{"formula": "Bi2Al4O9", "sg": "Pbam", "case": "+1% biaxial strain in the (001) plane", "lab value": "Bi2Al4O9 (Pbam): a = 7.72, b = 8.108, c = 5.703 Å (rotating-crystal X-ray diffraction, on the paper's own axes); unstrained Bi2Al4O9 (Pbam): density = 6.12 g/cm³", "xc": "PBEsol", "lattice constant a [Å]": 7.769, "lattice constant b [Å]": 8.233, "lattice constant c [Å]": 5.681, "density [g/cm³]": 6.123, "mean distance to the nearest neighbour [Å]": 1.861, "shortest distance from Al to its first shell of neighbours [Å]": 1.751}
{"formula": "EuMn6Ga2Sn4", "sg": "P6/mmm, No. 191", "xc": "PBE+U", "lattice constant a [Å]": 5.424, "lattice constant c [Å]": 8.911}
{"formula": "Pt2Ge", "sg": "P63/mmc, No. 194", "xc": "PBEsol", "lattice constant a [Å]": 4.195, "lattice constant c [Å]": 6.002, "density [g/cm³]": 16.80, "mean distance to the nearest neighbour [Å]": 2.564, "shortest distance from Ge to its first shell of neighbours [Å]": 2.422, "longest distance from Ge to its first shell of neighbours [Å]": 2.422}
{"formula": "cubic GaP", "lab value": "a = 5.45 Å (300 K), density = 4130 kg/m³ (cubic -43m)", "xc": "PBE", "lattice constant a [Å]": 5.504, "density [g/cm³]": 4.012, "mean distance to the nearest neighbour [Å]": 2.383, "shortest distance from P to its first shell of neighbours [Å]": 2.383, "longest distance from P to its first shell of neighbours [Å]": 2.383}
{"formula": "Mo2Fe", "sg": "Fmmm, No. 69", "xc": "PBE", "lattice constant a [Å]": 3.147, "lattice constant b [Å]": 4.274, "lattice constant c [Å]": 12.87, "density [g/cm³]": 9.508, "mean distance to the nearest neighbour [Å]": 2.604, "shortest distance from Fe to its first shell of neighbours [Å]": 2.604}
{"formula": "HfVO4", "sg": "P21, No. 4", "xc": "PBE", "lattice constant a [Å]": 5.594, "lattice constant b [Å]": 4.750, "lattice constant c [Å]": 5.632, "density [g/cm³]": 7.108, "mean distance to the nearest neighbour [Å]": 1.922, "β of the conventional cell [°]": 113.6}
{"formula": "stannite-type Cu2CdSnSe4", "case": "(001)-plane biaxial strain: +3%", "lab value": "unstrained Cu2CdSnSe4 (I-42m): a = 5.81 Å; unstrained Cu2CdSnSe4 (tetragonal, I-42m): density = 5.78 g/cm³ (calculated from lattice parameters, X-ray)", "xc": "PBE", "lattice constant a [Å]": 6.086, "lattice constant c [Å]": 11.14, "density [g/cm³]": 5.426, "mean distance to the nearest neighbour [Å]": 2.516, "shortest distance from Cu to its first shell of neighbours [Å]": 2.462, "longest distance from Cu to its first shell of neighbours [Å]": 2.462}
{"formula": "Rb3MnCo2F9", "sg": "P63/mmc, No. 194", "xc": "PBE+U", "lattice constant a [Å]": 6.074, "lattice constant c [Å]": 14.88}
{"formula": "YSc2InN4", "sg": "I-4m2, No. 119", "case": "(001)-plane biaxial strain: +2.25%", "xc": "PBEsol", "lattice constant a [Å]": 4.732, "lattice constant c [Å]": 9.112, "density [g/cm³]": 5.691, "mean distance to the nearest neighbour [Å]": 2.235, "shortest distance from N to its first shell of neighbours [Å]": 2.185, "longest distance from N to its first shell of neighbours [Å]": 2.371}
{"formula": "BaMg2P2", "sg": "P-3m1, No. 164", "lab value": "a = 4.367 Å (powder, Guinier X-ray diffraction)", "xc": "PBEsol", "lattice constant a [Å]": 4.342, "lattice constant c [Å]": 7.501, "density [g/cm³]": 3.362, "mean distance to the nearest neighbour [Å]": 2.745, "shortest distance from Ba to its first shell of neighbours [Å]": 3.239, "longest distance from Ba to its first shell of neighbours [Å]": 3.239}
{"formula": "Li3CuB4C4", "sg": "P2/m, No. 10", "case": "uniaxial [001] strain of -1.5%", "xc": "PBE", "lattice constant a [Å]": 4.766, "lattice constant b [Å]": 2.765, "lattice constant c [Å]": 7.354, "density [g/cm³]": 3.047, "mean distance to the nearest neighbour [Å]": 1.805, "shortest distance from B to its first shell of neighbours [Å]": 1.587}
{"formula": "InGa7P5As3", "sg": "Cm, No. 8", "case": "uniaxial [010] strain of +2%", "xc": "PBE", "lattice constant a [Å]": 26.11, "lattice constant b [Å]": 4.075, "lattice constant c [Å]": 6.885, "density [g/cm³]": 4.470, "mean distance to the nearest neighbour [Å]": 2.416, "shortest distance from As to its first shell of neighbours [Å]": 2.476}
{"formula": "Hf5NbCN5", "sg": "P3m1, No. 156", "case": "at 16 gigapascals", "xc": "PBE", "lattice constant a [Å]": 3.160, "lattice constant c [Å]": 15.41, "density [g/cm³]": 13.30, "mean distance to the nearest neighbour [Å]": 2.223, "shortest distance from Nb to its first shell of neighbours [Å]": 2.215, "longest distance from Nb to its first shell of neighbours [Å]": 2.218}
{"formula": "Ga5AlN6", "sg": "Cm, No. 8", "case": "(001)-plane biaxial strain: +1.5%", "xc": "PBE", "lattice constant a [Å]": 11.98, "lattice constant b [Å]": 3.251, "lattice constant c [Å]": 7.540, "density [g/cm³]": 5.391, "mean distance to the nearest neighbour [Å]": 1.956, "shortest distance from Al to its first shell of neighbours [Å]": 1.905}
{"formula": "ordered Sc0.6Al0.4N", "sg": "R-3m, No. 166", "case": "(0001)-plane biaxial strain: -1.5%", "xc": "PBE", "lattice constant a [Å]": 3.034, "lattice constant c [Å]": 37.86, "density [g/cm³]": 4.274, "mean distance to the nearest neighbour [Å]": 2.145, "shortest distance from Al to its first shell of neighbours [Å]": 2.085, "longest distance from Al to its first shell of neighbours [Å]": 2.107}
{"formula": "Ba2AgO6I", "sg": "Fm-3m", "xc": "PBEsol", "lattice constant a [Å]": 8.418, "density [g/cm³]": 6.742, "shortest distance from Ba to its first shell of neighbours [Å]": 2.982, "longest distance from Ba to its first shell of neighbours [Å]": 2.982}